First-principles data

1. open-framework elemental silicon (Si24), (001) slab, H-terminated 6.4 Å slab: PBE calculated band gap E_g 0.74 eV [experiment: bulk Si (Cmcm): band gap = 1.29 eV (powder, optical absorption edge)]
2. CrCl3 (chromic chloride), free-standing 2D crystal: PBE ionization energy 6.53 eV
3. Si3Ge3N8 (space group R-3m): LDA (remark: doubtful: it includes the strain energy of another functional's geometry) formation enthalpy -1.04 eV atom⁻¹
4. PbGeO3 (lead metagermanate) (space group C2/m), (001) slab, 13.4 Å slab: PBEsol average nearest-neighbor distance 1.949 Å, film thickness (nucleus to nucleus) 11.04 Å, minimum interatomic distance 1.832 Å
5. LiMgPdSn-type CoFeVSi: PBE magnetic moment per atom 0.49 μ_B/atom [experiment: CoFeVSi (alloy, Fm-3m): saturation moment per atom = 0.525 μB (film, 10 K, saturation magnetisation)]
6. GeSi3 (space group R-3m), antimony substitutional on germanium, 1 out of 8: PBE substitutional energy 1.03 eV
7. monoclinic gallium sesquioxide: LDA (remark: doubtful: it includes the strain energy of another functional's geometry) formation enthalpy -2.22 eV atom⁻¹ [experiment: formation enthalpy = -1089.1 kJ/mol (monoclinic, 298 K)]
8. As2Se3 (diarsenic triselenide) (space group C2/m), neutral vacant selenium site (site 1 of 3), periodic cell with 30 atoms: PBE+D3(BJ) (remark: doubtful) calculated largest gap near E_F 0.558 eV, calculated ε(lowest unoccupied) − ε(highest occupied) 0.558 eV [experiment: undoped As2Se3 (amorphous): optical gap = 1.7 eV (optical absorption edge)]
9. TiZrN2 (space group C2/m), neutral vacant titanium site (site 2 of 2), 24-atom cell, chemical potentials of the pure elements: PBE (remark: doubtful: it includes the strain energy of another functional's geometry) ΔE_f 2.86 eV
10. CuPt-ordered GaAlAs2 (space group R3m), neutral As vacancy (next to 1 Al and 3 Ga), 64-atom cell: HSE06@PBE (remark: doubtful: the moment doesn't fit the electron count, so bands are partly filled on this k-mesh) net spin magnetisation per cell 0.864 μ_B, highest spin moment of any atom 0.056 μ_B
11. Nb4CaSrBa2O12 (space group I4/mmm): r²SCAN formation enthalpy -3.13 eV atom⁻¹
12. HfTa2C3 (space group I4/mmm): r²SCAN D(E) averaged from about 0.2 eV below to about 0.2 eV above E_F 0.275 states/eV per atom